compound, symmetry, system, functional, remark, result, lab value
Ca2F3Cl, "R3m, No. 160", at 4 GPa, PBEsol, doubtful, directional harmonic mean hole mass ⟨1/m_h*⟩⁻¹ 1.880 m₀, -
LiOH, "P4/nmm, No. 129", -1% biaxial strain in the (001) plane, r2SCAN+D4, -, computed bandgap 4.97 eV, -
VZrTiS6, -, sheet, LDA, -, net magnetic moment μ 0.11 Bohr magnetons per atom, -
AuCu3-type ScIn3, "Pm-3m, No. 221", -, PBE, -, cell volume per atom 23.5 Å3/atom, volume = 22.18 Å³/atom (diffraction)
NaFeAs, "P4/nmm, No. 129", -3% biaxial strain in the (001) plane, PET-OMat-S (machine-learned potential), -, cell volume per atom 17.7 Å3/atom, -
Ba3HfTi2O9, "Pmm2, No. 25", "+1.6% biaxial strain in the (001) plane, other dimensions held", r2SCAN, -, avg. NN distance r_NN 2.140 angstrom; minimum first-shell distance around Hf 2.058 angstrom; maximum first-shell bond length around hafnium 2.140 angstrom, -
InGa4Al3Sb8, "R3m, No. 160", +2.4% biaxial strain in the (10-10) plane, PBE+D4, doubtful: so small a gap may close between the k-points, computed bandgap 0.03 eV, -
PtPdGe2, "Pmc21, No. 26", +2% uniaxial strain along [001], PBEsol, -, cell volume per atom 16.1 Å3/atom, -
In2GaAl3P6, Cm, -, PET-OMat-S (machine-learned potential), -, E_form -0.44 eV atom⁻¹, -
hcp Rh, P63/mmc, -, r2SCAN, without LO-TO splitting, highest Γ-point phonon frequency 244 cm^-1, -
BaVP2O8, C2/c, -, r2SCAN, -, largest atomic spin magnetic moment 1.020 Bohr magnetons, -
Tl3SbTe3, "R3m, No. 160", -, PBE, -, directional harmonic mean hole mass ⟨1/m_h*⟩⁻¹ 0.780 m₀, -
CaPbSn2O6, P4/mmm, -, PBEsol, -, computed bandgap 1.58 eV, -
HfZrO4, Pmmn, -, PBEsol, without LO-TO splitting, highest Γ-point phonon frequency 663 cm^-1, -
MgGeFe4O8, "F-43m, No. 216", spins ferromagnetic, WC, -, average DOS within approximately ±0.4 eV of the Fermi level 0.419 states/eV per atom; spin polarization near the Fermi level -85.53 %; largest atomic spin magnetic moment 3.852 Bohr magnetons, -
Pb3HfTi2O9, Pmm2, -, PBE, -, cell volume per atom 13.9 Å3/atom, -
ordered Mg0.625Zn0.375O, "R3m, No. 160", -0.5% biaxial strain in the (0001) plane, PBE, -, lattice parameter along the a axis 2.997 angstrom; lattice parameter c 60.44 angstrom; ρ 4.722 g/cm3; avg. NN distance r_NN 2.132 angstrom; minimum first-shell distance around O 2.101 angstrom; maximum first-shell bond length around oxygen 2.195 angstrom, -
LaRhSn, "P-62m, No. 189", -, PBEsol, -, cell volume per atom 22.3 Å3/atom, -
Cd2MgS2Se, "P3m1, No. 156", -, PET-OMat-S (machine-learned potential), -, E_form -0.87 eV atom⁻¹, -
Mg3Cu5O8, "Pm, No. 6", -, LDA, -, cell volume per atom 11.0 Å3/atom, -
MgY2NiCd, "Cmmm, No. 65", -, revPBE, -, average DOS within approximately ±0.2 eV of the Fermi level 0.862 states/eV per atom, -
Ba2TiNbO6, "Fm-3m, No. 225", -, MACE-MPA-0 (machine-learned potential), -, longitudinal sound speed in the polycrystalline material 6.656 km s⁻¹; aggregate shear-wave velocity V_S 3.767 km s⁻¹; θ_D from the mean sound velocity 520.1 K, -
cubic perovskite CaRuO3, -, on the lattice of SrRuO3, PBEsol, -, net magnetic moment μ 0.37 Bohr magnetons per atom, -
ZrGeO4, "P4/nbm, No. 125", -, SevenNet-0 (machine-learned potential), -, cell volume per atom 10.7 Å3/atom, ZrGeO4 (I41/a): volume = 10.41 Å³/atom (diffraction)